Computed values

1. CaBi2SnO6 (R-3), -0.75% biaxial strain in the (0001) plane: MACE-MPA-0+D3(BJ) (machine-learned potential) average volume per atom 15.0 A^3/atom
2. LiBSiS₄ (I4̄): DFT (PBEsol) average volume per atom 18.0 A^3/atom
3. InGaAs2 (Pmn21): DFT (PBEsol) average volume per atom 25.4 A^3/atom
4. InAl₃AsBi₃ (Cm), under biaxial strain of -2.4% in the (001) plane: MACE-MPA-0 (machine-learned potential) average volume per atom 31.1 A^3/atom
5. niobium platinum telluride NbPtTe₄ (P2/m): r2SCAN+D3(BJ) average volume per atom 27.0 A^3/atom
6. RePC (Pmm2): MACE-MPA-0 (machine-learned potential) average volume per atom 11.8 A^3/atom
7. Pb2CaI6 (P3m1), +0.75% biaxial strain in the (0001) plane: PET-OMat-S+D3(BJ) (machine-learned potential) average volume per atom 41.4 A^3/atom
8. Ga₄PAsSb₂ (Cm), under biaxial strain of -1% in the (001) plane: MACE-MPA-0 (machine-learned potential) average volume per atom 25.4 A^3/atom
9. scandium indium nitride Sc₂InN₃ (I4/mmm), [001] axis strained uniaxially by -0.75%: SevenNet-0 (machine-learned potential) average volume per atom 11.9 A^3/atom
10. Hg₂STe (P3m1), [0001] axis strained uniaxially by -1%: DFT (PBEsol) average volume per atom 29.8 A^3/atom
11. Ni4B3 (C2/c): DFT (PBE) average volume per atom 8.5 A^3/atom; vs measured: volume = 8.52 Å³/atom (diffraction)
12. WMoO6 (Amm2), +1% biaxial strain in the (001) plane: DFT (PBE) average volume per atom 14.6 A^3/atom
13. tungsten disulphide (WS₂) (P6₃/mmc): DFT (LDA) average volume per atom 17.1 A^3/atom; vs measured: volume = 17.68 Å³/atom (diffraction)
14. Mg2SnGeO6 (R3), +1.6% uniaxial strain along [1-100]: MACE-MPA-0 (machine-learned potential) average volume per atom 11.0 A^3/atom
15. carbon dioxide (CO₂) (C2), under biaxial strain of -1.5% in the (001) plane: PET-MAD-S 1.6+D3(BJ) (machine-learned potential) average volume per atom 8.8 A^3/atom; vs measured: unstrained CO2 (Pa-3): volume = 14.82 Å³/atom (150 K, diffraction)
16. lutetium gallium aluminum oxide LuGaAl₂O₆ (R3): DFT (PBEsol) average volume per atom 10.0 A^3/atom
17. In₂CuGeO₆ (P6̄m2), under biaxial strain of +1.5% in the (112̄0) plane: CHGNet 0.3.0 (machine-learned potential) average volume per atom 12.2 A^3/atom
18. zinc-blende SnSi: GFN1-xTB (tight binding) average volume per atom 27.5 A^3/atom
19. indium tantalum carbide InTaC₂ (P6₃mc): DFT (PBEsol) average volume per atom 15.3 A^3/atom
20. Zr₃Hf₄C₃N₄ (I4mm): DFT (PBE) average volume per atom 12.3 A^3/atom
21. TiTaAl₂ intermetallic (Pmmm), under 3 GPa pressure: DFT (PBEsol) average volume per atom 15.7 A^3/atom
22. TiSi₂O₆ (C2), [010] axis strained uniaxially by -2%: rigid-ion Morse (force field) average volume per atom 14.1 A^3/atom
23. CoCu intermetallic (P6̄m2), [112̄0] axis strained uniaxially by +1%: RPBE average volume per atom 11.9 A^3/atom
24. Zr₂OsCo₃ intermetallic (R3̄m): DFT (PBE) average volume per atom 14.5 A^3/atom
25. RuPdPtNi intermetallic (Pmmm): vdW-DF-cx average volume per atom 13.5 A^3/atom
26. hafnium titanium carbide HfTiC₂ (P4/mmm): MACE-MPA-0 (machine-learned potential) average volume per atom 11.6 A^3/atom
27. calcium zinc oxide Ca₂Zn₃O₅ (Immm): rigid-ion Morse (force field) average volume per atom 11.5 A^3/atom
28. InAlPAs (P3m1), -0.8% biaxial strain in the (0001) plane: DFT (PBE) average volume per atom 24.6 A^3/atom
29. tungsten molybdenum telluride W₃MoTe₈ (Pm), under biaxial strain of +3% in the (001) plane: PBE+D3(BJ) average volume per atom 25.3 A^3/atom
30. VGe2Sb (P3m1): DFT (LDA) average volume per atom 21.9 A^3/atom
31. Ga₂InPSb₂ (P3m1): DFT (PBEsol) average volume per atom 27.6 A^3/atom
32. Ga₂Cu₂S₃Se (C2): PET-OMAD-S+D3(BJ) (machine-learned potential) average volume per atom 18.4 A^3/atom